| Formula | Symmetry | Case | Functional | Remark | Result | measured |
|---|---|---|---|---|---|---|
| monoclinic LaY5Nb2O14 | C2/m, no. 12 | - | DFT-PBEsol | doubtful | mean electron mass 1.69 electron masses | - |
| Al2GeSiO7 | Cm | (010) surface, 11.8 Å film | HSE06@PBE | - | calculated band gap 4.78 eV | - |
| Cu | - | (110) surface, 6.2 Å slab | WC | - | density of states within about 0.2 eV of the Fermi level 0.273 states/eV per atom | - |
| rhombohedral Ca3NiTiO6 | R-3c, no. 167 | - | DFT-PBEsol | - | energy of formation -2.68 eV per atom | - |
| monoclinic In6Al2N7As | Cm, no. 8 | Ge substitutional on In (Ge_In) (site 5 of 6), 1 of 12 replaced | PET-OMat-S (machine-learned potential) | - | substitution energy 0.35 eV | - |
| RhCo2 | P-3m1 | (10-10) surface, 4.5 Å film | DFT-PBEsol | - | work function 5.04 eV | - |
| HfGa2-type TiAl2 | - | - | SevenNet-l3i5 (machine-learned potential) | - | volume 15.9 Å³ per atom | TiAl2 (Cmmm): volume = 16.09 Å³/atom (diffraction) |
| gamma′-TaCo3 | - | (111) surface, 10.4 Å slab | DFT-PBEsol | - | mean distance to the nearest neighbour 2.497 Å; distance between the film's outermost nuclei 8.205 Å; shortest distance between two atoms 2.483 Å | - |
| tetragonal NbN | I4_1md, no. 109 | (110) surface, 17.5 Å slab | DFT-r2SCAN | - | ionization potential 2.87 eV | - |
| TiO2(B) | - | (110) surface, 10.7 Å slab | PET-OMat-S+D3(BJ) (machine-learned potential) | - | surface energy 0.87 J/m² | TiO2 (rutile, P42/mnm): mean surface energy = 2.2 J/m² (surface enthalpy) |
| AlCu | - | thin film exposing the (11-20) face, with a thickness of about 10 Å | DFT-PBE | - | calculated band gap 0.00 eV | - |
| orthorhombic ScVSiGe | Pmc2_1, no. 26 | - | PET-OMAD-S (machine-learned potential) | - | bulk modulus 128 GPa | - |
| cubic AuIn2 | Fm-3m, no. 225 | Si substitutional on In (Si_In), 1 of 16 replaced | DFT-PBEsol | - | substitution energy 0.81 eV | - |
| monoclinic GeSiO4 | Pc, no. 7 | - | DFT-PBE | - | calculated widest gap near the Fermi level 4.803 eV; calculated gap between filled and empty levels 4.803 eV | - |
| LiIn | Pm-3m | neutral Li-on-In antisite, 32-atom cell, In-rich | DFT-PBEsol | doubtful: it includes the strain energy of another functional's geometry | defect formation energy 0.77 eV | - |
| GaAlPAs | Pmm2 | neutral Ga-on-As antisite, 32-atom cell, from the pure elements | DFT (LDA) | doubtful: it includes the strain energy of another functional's geometry | defect formation energy 2.67 eV | - |
| monoclinic YSc3In2N6 | C2/m, no. 12 | (100) surface, 14.6 Å slab | DFT (LDA) | doubtful: it includes the strain energy of another functional's geometry | surface energy 2.47 J/m² | - |
| orthorhombic Sc2InY2N5 | Immm, no. 71 | (010) surface, 4.7 Å slab | DFT (LDA) | - | electron affinity 2.99 eV | - |
| NaLuS2 | R-3m | neutral S interstitial, 28-atom cell, from the pure elements | DFT-PBE | - | defect formation energy 1.76 eV | - |
| orthorhombic Y2TaNbO8 | Immm, no. 71 | - | AM05 | - | hole mass (harmonic mean over directions) 2.370 m_e | - |
| ZrTiS4 | P-3m1 | neutral S interstitial, 24-atom cell, from the pure elements | DFT-r2SCAN | doubtful: it includes the strain energy of another functional's geometry | defect formation energy 2.35 eV | - |
| rhombohedral ScLaBiFeO6 | R3, no. 146 | - | DFT (LDA) | not the ground state | net moment 0.50 μB per atom | - |
| YNbSi4 | Amm2 | neutral Si-on-Nb antisite, 30-atom cell, from the pure elements | DFT-PBE | - | defect formation energy 3.40 eV | - |
| half-Heusler ScPtSb | F-43m, no. 216 | Hf substitutional on Sc (Hf_Sc), 1 of 16 replaced | r²SCAN+D3(BJ)-ATM | - | substitution energy 1.59 eV | - |